1. SrAl₂ZrO₆ (space group R32, no. 155), at 3 GPa: DFT (PBE) a-axis length 5.274 Å, cell length c 12.81 Å, theoretical density 5.309 g/cm³, mean distance to the closest neighbouring atom 1.962 Å, smallest first-neighbour distance of zirconium 2.071 Å, maximum distance from Zr to its first-shell neighbors 2.071 Å
2. zinc silicon nitride (space group P3m1, no. 156), biaxial ε_∥ = +1.2%, (0001) plane: DFT (PBEsol) a-axis length 3.080 Å, cell length c 5.182 Å, theoretical density 4.737 g/cm³, mean distance to the closest neighbouring atom 1.789 Å, smallest first-neighbour distance of nitrogen 1.659 Å, maximum distance from N to its first-shell neighbors 2.089 Å
3. TiTaRuCo (space group P4mm): DFT (PBE) a-axis length 3.079 Å, cell length c 6.186 Å, theoretical density 11.01 g/cm³, mean distance to the closest neighbouring atom 2.645 Å
4. TiCuAl₂ (space group R3m, no. 160): DFT (PBE) a-axis length 2.815 Å, cell length c 26.85 Å, theoretical density 4.470 g/cm³, mean distance to the closest neighbouring atom 2.698 Å
5. CdMgZn2Se4 (space group P-42m): DFT (PBE) a-axis length 5.891 Å, cell length c 5.968 Å, theoretical density 4.678 g/cm³, mean distance to the closest neighbouring atom 2.533 Å, smallest first-neighbour distance of cadmium 2.662 Å, maximum distance from Cd to its first-shell neighbors 2.662 Å
6. CoAl₂ (space group P3̄m1, no. 164): DFT (PBEsol) a-axis length 2.759 Å, cell length c 6.063 Å, theoretical density 4.691 g/cm³, mean distance to the closest neighbouring atom 2.428 Å
7. Sr₂PbHf₃O₉ (space group P4/mmm, no. 123): DFT (PBE) a-axis length 4.142 Å, cell length c 12.43 Å, theoretical density 8.266 g/cm³, mean distance to the closest neighbouring atom 2.238 Å
8. FePtNi₄ (space group P3m1, no. 156), biaxial ε_∥ = +1%, (0001) plane: DFT (PBEsol) a-axis length 2.586 Å, cell length c 12.14 Å, theoretical density 11.47 g/cm³, mean distance to the closest neighbouring atom 2.465 Å, smallest first-neighbour distance of nickel 2.428 Å, maximum distance from Ni to its first-shell neighbors 2.661 Å
9. chalcopyrite magnesium silicon arsenide (space group I4̄2d, no. 122): DFT (PBEsol) a-axis length 5.938 Å, cell length c 10.61 Å, theoretical density 3.590 g/cm³, mean distance to the closest neighbouring atom 2.425 Å [experiment: a = 5.908, c = 10.6 Å]
10. MnFe2Pt4Ni5 (space group Pmm2), -3% uniaxial strain along [100]: DFT (PBEsol) a-axis length 3.554 Å, cell length b 3.729 Å, cell length c 11.18 Å, theoretical density 13.90 g/cm³, mean distance to the closest neighbouring atom 2.514 Å, smallest first-neighbour distance of nickel 2.419 Å
11. cubic perovskite yttrium monoaluminate: DFT (PBE) a-axis length 3.718 Å, theoretical density 5.294 g/cm³, mean distance to the closest neighbouring atom 2.013 Å [experiment: YAlO3 (orthorhombic, Pnma): density 5.35 g/cm³ (single crystal, undoped)]
12. MgZn7O8 (space group P3m1): DFT (PBEsol) a-axis length 3.238 Å, cell length c 20.78 Å, theoretical density 5.368 g/cm³, mean distance to the closest neighbouring atom 1.969 Å